| Crystal | Symmetry | Case | experiment | Functional | Calculated energy band gap [eV] |
|---|---|---|---|---|---|
| rhombohedral Zn₂Cu₃Ge | R-3m, No. 166 | - | - | DFT-HSE06 | 0.00 |
| scheelite-type hafnium silicate | - | (110)-plane biaxial strain: +2.4%, cell clamped out of plane | unstrained HfSiO4 (amorphous): band gap 6.0 eV | GLLB-SC | 7.77 |
| NaSrSb | F-43m | on the lattice of NaSrAs | - | TM | 1.56 |
| Cu2InGaO4 | Pnnm | - | - | B1WC | 1.89 |
| LaAgPt2Tl2 | Cccm | - | - | DFT-r2SCAN | 0.00 |
| rhombohedral Mg₄SnSe₂Te₃ | R3m, No. 160 | -1% (0001) biaxial strain | - | r2SCAN+rVV10 | 0.24 |
| tetragonal Al₃PAs₂ | I-4m2, No. 119 | at 2 GPa | - | DFT-PBEsol | 1.28 |
| D03 Fe₃Ga | - | at 2 GPa | - | WC | 0.00 |
| monoclinic RbPI₆ | C2/m, No. 12 | - | - | DFT-HSE06 | 0.00 |
| tetragonal CuAlS₂ (copper aluminum disulfide) | P-4m2, No. 115 | - | CuAlS2 (I-42d): band gap 3.49 eV (300 K, optical) | AM05 | 1.66 |
| MgZnRh2N2 | P4/mmm | - | - | HSE12s | 0.00 |
| monoclinic BaMnSO | P2₁/m, No. 11 | - | - | DFT-HSE06 | 3.15 |